Simulation summary

AgPt5 (C2/m) / HSE03 / calculated band gap 0.00 eV
chalcopyrite copper indium ditelluride / optB88-vdW (remark: doubtful: it includes the strain energy of another functional's geometry) / energy of formation -0.17 eV/atom; vs experiment: formation enthalpy -107.1 kJ/mol, or -0.2775 eV/atom
ScAlN₂ (P4/nmm, tetragonal) / HSE06 / volume 10.0 Å³/atom
GeO₂ (germanium oxide) (Ibam, orthorhombic) / r²SCAN / volume 14.6 Å³/atom; vs experiment: GeO2 (P42/mnm): volume 9.23 Å³/atom (diffraction)
Sn₃S₄Se₂ (C2/m, monoclinic) / HSE06+D3(BJ) / volume 22.9 Å³/atom
MoTa₃Nb₂C₃ (P3m1, trigonal) / MS2 / calculated band gap 0.00 eV
Cd₃Zn₄Te₇ (R3m, rhombohedral) / PBEsol / mean electron mass 0.07 m_e
Lu₂InGe (Amm2, orthorhombic) / r²SCAN / density of states within about 0.2 eV of the Fermi level 0.522 states/eV per atom / mean Fermi velocity 4.678 10⁵ m/s / Drude plasma energy (mean over directions) 3.825 eV / resistivity times mean free path, ρλ (mean over directions) 17.28 10⁻¹⁶ Ω m²
Pt₃In (I4/mmm, tetragonal) / PBEsol / volume 16.0 Å³/atom; vs experiment: Pt3In (Pm-3m): volume 15.86 Å³/atom (diffraction)
cinnabar-type cadmium(II) telluride, +1.2% equibiaxial strain in (10-10) / HSE06 / calculated band gap 0.95 eV; vs experiment: unstrained CdTe (cubic, F-43m): band gap 1.44 eV (direct)
CaHgCl2 (R-3m), +2.25% shear strain between [0001] and [11-20] / r²SCAN / mean distance to the nearest neighbour 3.032 Å / shortest distance from Cl to its first shell of neighbours 2.738 Å / longest distance from Cl to its first shell of neighbours 2.740 Å
TaIr (Cmcm, orthorhombic) / PBEsol / density of states within about 0.2 eV of the Fermi level 0.599 states/eV per atom / mean Fermi velocity 4.207 10⁵ m/s / shear modulus (Hill average) 95.13 GPa / Young's modulus (Hill average) 256.5 GPa / Drude plasma energy (mean over directions) 4.619 eV / resistivity times mean free path, ρλ (mean over directions) 11.68 10⁻¹⁶ Ω m²